Computed values

| Crystal | Space group | Case | Method | Remark | Result | experiment |
|---|---|---|---|---|---|---|
| Cu2CdSnTe4 | I-42m | -0.8% uniaxial strain along [001] | MACE-MPA-0 (machine-learned potential) | without LO-TO splitting | ω_max(Γ) 173 cm⁻¹ | unstrained Cu2CdSnTe4 (I-42m): highest zone-centre phonon = 196 cm⁻¹ (powder, Raman) |
| arsenious sulfide | No. 31 | - | HSE06+D3(BJ) | - | calculated smallest direct gap 2.991 eV | As2S3 (phase not stated): smallest direct gap = 2.8 eV (single crystal, absorption) |
| TiRh7 intermetallic | No. 225 | (001)-plane biaxial strain: +3%, cell clamped out of plane | HSEsol | - | calculated energy band gap 0.00 eV | - |
| Nb2Ni | Fmmm | - | DFT (r2SCAN) | - | lattice constant a 3.558 Å; unit cell dimension b 4.192 Å; lattice parameter c 12.38 Å; mass per unit volume 8.796 g/cc; average nearest-neighbour interatomic distance 2.609 Å; Nb–neighbour distance averaged over the 12 closest atoms 2.846 Å | - |